Simulation summary

YSc3GaN5 in R3m by DFT (PBEsol) (remark: without LO-TO splitting) => highest zone-center phonon frequency 636 cm⁻¹
Ni3ZnC in Pm-3m by DFT (r2SCAN) (remark: without LO-TO splitting) => highest zone-center phonon frequency 598 cm⁻¹
Ca2Ru in Fm-3m by DFT (PBEsol) (remark: without LO-TO splitting) => highest zone-center phonon frequency 194 cm⁻¹
In2B2P3As in R3m by DFT (r2SCAN) (remark: without LO-TO splitting) => highest zone-center phonon frequency 733 cm⁻¹
BaSrBiSbO6 in Cm by DFT (PBEsol) (remark: without LO-TO splitting) => highest zone-center phonon frequency 651 cm⁻¹
Ag2PbS3 in Cmc2_1, on the lattice of Ag2GeS3 by DFT (r2SCAN) (remark: doubtful: this method may have relaxed the cell to another structure than the given one; without LO-TO splitting) => highest zone-center phonon frequency 260 cm⁻¹
MgZrIrIn in F-43m by hybrid DFT (HSE06) (remark: without LO-TO splitting) => highest zone-center phonon frequency 298 cm⁻¹
NaPS2 in C2/c, on the lattice of NaAsS2 by DFT (PBEsol) (remark: without LO-TO splitting) => highest zone-center phonon frequency 459 cm⁻¹
BaZnO2 in Cmcm, at 15 GPa by DFT (PBEsol) (remark: without LO-TO splitting) => highest zone-center phonon frequency 725 cm⁻¹
InSb3N2As2 in P3m1 by DFT (PBEsol) (remark: doubtful: it relaxed to a cell whose proportions differ from the given one's by over 8%; without LO-TO splitting) => highest zone-center phonon frequency 534 cm⁻¹
half-Heusler lithium zinc nitride, +0.5% uniaxial strain along [111] by DFT (PBEsol) (remark: without LO-TO splitting) => highest zone-center phonon frequency 483 cm⁻¹
zirconium disulfide in R-3m, at 1 GPa by rev-vdW-DF2 (remark: without LO-TO splitting) => highest zone-center phonon frequency 320 cm⁻¹ [expt.: ZrS2 (1T trigonal, P-3m1) at ambient pressure: highest zone-centre phonon 334 cm⁻¹ (300 K, micro-Raman spectroscopy)]
WNb2C2Si in P63/mmc by DFT (PBEsol) (remark: without LO-TO splitting) => highest zone-center phonon frequency 662 cm⁻¹
SrInAgSe3 in Cmcm by MACE-MPA-0 (machine-learned potential) (remark: without LO-TO splitting) => highest zone-center phonon frequency 169 cm⁻¹
Na4OI2 in I4/mmm by DFT (PBEsol) (remark: without LO-TO splitting) => highest zone-center phonon frequency 366 cm⁻¹
CaHgCl2 in R-3m by DFT (LDA) (remark: doubtful: it relaxed to a cell whose proportions differ from the given one's by over 8%; without LO-TO splitting) => highest zone-center phonon frequency 279 cm⁻¹
nitrogen dioxide in Im-3 by HSE06+D3 (remark: without LO-TO splitting) => highest zone-center phonon frequency 1935 cm⁻¹ [expt.: highest zone-centre phonon 1724 cm⁻¹ (Raman)]
FeSi in P6/mmm by MACE-MPA-0 (machine-learned potential) (remark: without LO-TO splitting) => highest zone-center phonon frequency 343 cm⁻¹ [expt.: FeSi (cubic B20, P213): highest zone-centre phonon 454 cm⁻¹ (single crystal, 4 K, far-infrared reflectivity)]
NbNi in Pmma by DFT (PBEsol) (remark: without LO-TO splitting) => highest zone-center phonon frequency 250 cm⁻¹
β-V2N in P-31m by hybrid DFT (HSE06) (remark: without LO-TO splitting) => highest zone-center phonon frequency 699 cm⁻¹
Si4GeSn3 in Cm, -1% uniaxial strain along [100] by DFT (r2SCAN) (remark: without LO-TO splitting) => highest zone-center phonon frequency 423 cm⁻¹
RbCa2Cl5 in Immm, at 3 GPa by DFT (r2SCAN) (remark: without LO-TO splitting) => highest zone-center phonon frequency 294 cm⁻¹
KAu in Fm-3m by PET-OMAD-S (machine-learned potential) (remark: without LO-TO splitting) => highest zone-center phonon frequency 98 cm⁻¹
rhombohedral perovskite lanthanum aluminate, -1.5% biaxial strain in the (0001) plane by r²SCAN+D3(BJ)-ATM (remark: without LO-TO splitting) => highest zone-center phonon frequency 806 cm⁻¹
GePtO4 in Cmmm by DFT (PBEsol) (remark: without LO-TO splitting) => highest zone-center phonon frequency 799 cm⁻¹
HfPtPdAg in I-4m2 by DFT (r2SCAN) (remark: without LO-TO splitting) => highest zone-center phonon frequency 177 cm⁻¹
InAlS2 in I4/mcm by DFT (r2SCAN) (remark: without LO-TO splitting) => highest zone-center phonon frequency 520 cm⁻¹
K3RbBeP2 in R3m by DFT (PBEsol) (remark: without LO-TO splitting) => highest zone-center phonon frequency 854 cm⁻¹
In4Sb3P in Cm, +1% uniaxial strain along [001] by SevenNet-l3i5 (machine-learned potential) (remark: without LO-TO splitting) => highest zone-center phonon frequency 281 cm⁻¹
Zr3Sn in P63/mmc by DFT (PBEsol) (remark: without LO-TO splitting) => highest zone-center phonon frequency 201 cm⁻¹
WV2 in Fd-3m by SevenNet-l3i5 (machine-learned potential) (remark: without LO-TO splitting) => highest zone-center phonon frequency 185 cm⁻¹
InGeTe3 in P-31m by rVV10 (remark: without LO-TO splitting) => highest zone-center phonon frequency 212 cm⁻¹